Computed values

crystal	symmetry	case	theory	bulk modulus K [GPa]	measured
CuAl3	R-3m	-	PBEsol	97	-
cubic Rb2SnBr6	-	-	PBEsol	13	bulk modulus 13.3 GPa (Brillouin scattering / ultrasonics)
MgCuO2	P-4m2	-	PBEsol	124	-
Al1 In1 N2	#156	(10-10) in-plane biaxial strain of -2.4%	PBEsol	183	-